formula	space group	case	functional	remark	result	observed
Y₂Hf₃TiIr₄	C222, orthorhombic	-	DFT (PBEsol)	-	aggregate compressional wave velocity VP 4.002 km s⁻¹; transverse sound velocity vt of the polycrystalline aggregate 1.686 km s⁻¹; Debye characteristic temperature from elastic data 207.1 K	-
LaAg₂SnGe	I4mm, tetragonal	-	DFT (PBEsol)	-	V/N 22 Å3/atom	-
fluorite calcium fluoride	-	(110) biaxial strain, ε = +3%	DFT (PBEsol)	without LO-TO splitting	highest-frequency Γ mode without LO–TO splitting 314 cm⁻¹	unstrained CaF2 (fluorite, Fm-3m): highest zone-centre phonon 323 cm⁻¹ (single crystal, 300 K, Raman spectroscopy)
K₂CdThTe₃S	Pm, monoclinic	-	DFT (r2SCAN)	-	V/N 36 Å3/atom	-
Mg3Pt2Au	P4/mmm	-0.75% biaxial strain in the (110) plane	PET-OMAD-S (machine-learned potential)	-	lowest Γ-point phonon frequency excluding acoustic modes (imaginary reported as negative) 60.72 cm⁻¹	-
SrSnSeTe	Pmm2, orthorhombic	-	DFT (r2SCAN)	-	heat of formation -1.2 eV/atom	-
RbMgAuTe₂	Cmme, orthorhombic	-	DFT (r2SCAN)	-	orientationally averaged electronic relative permittivity εr,∞ 5.149; directionally averaged long-wavelength refractive index 2.269	-
CsBi2F7	Cmmm	-	MS0	-	V/N 20 Å3/atom	-